Simulation summary

Compound  Space group  Case  Method  Remark  Result  measured
AgAsF4  Cmmm  -  DFT (PBEsol)  -  formation energy -1.6 eV/atom  -
B2 RuAl  Pm-3m  -  optB88-vdW  -  density of states within about 0.2 eV of the Fermi level 0.833 states/eV per atom; mean Fermi velocity 5.326 10⁵ m/s; shear modulus (Hill average) 101.8 GPa; Young's modulus (Hill average) 260.2 GPa; elastic constant C11 303.9 GPa; elastic constant C12 140.6 GPa  shear modulus = 106 GPa (polycrystal, experimental column of Table 8), Young's modulus = 267 GPa (B2)
Sc2InAlO6  P-6m2  -  DFT (PBEsol)  -  hole mass (harmonic mean over directions) 1.280 m_e  -
FeSnGe  Ima2  ferromagnetic (110) planes stacked antiferromagnetically  DFT (r2SCAN)  -  density of states within about 0.4 eV of the Fermi level 0.589 states/eV per atom; largest spin moment on one atom 2.152 μB  -
Nb2Se3Te  -  isolated sheet, biaxial in-plane strain ε = +1%  DFT (LDA)  -  density of states within about 0.2 eV of the Fermi level 0.853 states/eV per atom  -
YPdZnAl  F-43m  -  LDA+SOC  -  density of states within about 0.2 eV of the Fermi level 0.429 states/eV per atom; mean Fermi velocity 5.904 10⁵ m/s  -
RuMoWO9  P4mm  (110) in-plane biaxial strain of -1%  DFT (PBE)  doubtful  density of states within about 0.4 eV of the Fermi level 0.295 states/eV per atom  -
CdMg3F8  Cmcm  -  DFT (PBE)  -  formation energy -3.3 eV/atom  -
Ni3Pt2Ge2Si3  P3m1  under 6 GPa pressure  DFT (r2SCAN)  -  volume 15 Å³/atom  -
Li4Nb3Ti  Im-3m  (111) in-plane biaxial strain of -3%  DFT (r2SCAN)  -  volume 15 Å³/atom  -
RuPdNi2Ge4  Pm  +1% biaxial strain in the (001) plane  DFT (r2SCAN)  -  lattice constant a 5.707 Å; lattice constant b 3.295 Å; lattice constant c 6.194 Å; density 8.772 g/cm³; mean distance to the nearest neighbour 2.409 Å; shortest distance from Ge to its first shell of neighbours 2.371 Å  -
Pb4SeTe3  C2/m  -  DFT (r2SCAN)  -  calculated smallest direct gap 0.994 eV  -
MnFe3B4  Pm  -1% biaxial strain in the (001) plane  DFT (LDA)  -  net magnetic moment 0.7 μB/atom  -
YLa  P-6m2  (0001) in-plane biaxial strain of +2.4%  DFT (PBEsol)  -  lattice constant a 3.698 Å; lattice constant c 5.720 Å; density 5.585 g/cm³; mean distance to the nearest neighbour 3.569 Å; shortest distance from Y to its first shell of neighbours 3.569 Å; longest distance from Y to its first shell of neighbours 3.698 Å  -
Ga2Al2SbPAs2  Ama2  -  DFT (PBEsol)  -  formation energy -0.3 eV/atom  -
CuCo  P63/mmc  -  MEAM (force field)  -  lowest optical phonon at the zone centre (negative if imaginary) 87.46 cm⁻¹  -
ScInN2  Pna21  uniaxial strain ∥ [100]: +1.2%  DFT (PBEsol)  -  energy relative to the unstrained cell 0.753 meV/atom; uniaxial stress, positive in tension 1.387 GPa  -
LiAg2Cl2Br  P3m1  (0001) plane strained biaxially by +3%, remaining dimensions unchanged  GLLB-SC  doubtful  hole mass (harmonic mean over directions) 1.278 m_e  -
Ta3Nb2VN6  P3  -  DFT (LDA)  -  density of states within about 0.4 eV of the Fermi level 0.160 states/eV per atom  -
β-Ga2O3  C2/m  -  HSE06@PBE  -  calculated smallest direct gap 4.025 eV  smallest direct gap = 4.9 eV (β, ARPES)
Zn3MgO4  Amm2  uniaxial strain ∥ [100]: -2%  DFT (PBE)  -  hole mass (harmonic mean over directions) 0.618 m_e  -
cubic BaTiO3  Pm-3m  -0.8% biaxial strain in the (001) plane  GW (G0W0 from PBEsol)  -  calculated band gap 3.2 eV  unstrained BaTiO3 (Pm-3m): band gap = 3.41 eV (thermal gap from high-temperature equilibrium conductivity (above 600 C), conductivity minimum vs PO2)
Sn2SiGe3  P3m1  -  DFT (PBEsol)  -  density of states within about 0.2 eV of the Fermi level 0.071 states/eV per atom  -
FePb2AsO6  Fm-3m  under 5 GPa pressure  DFT (PBEsol)  -  net magnetic moment 0.5 μB/atom  -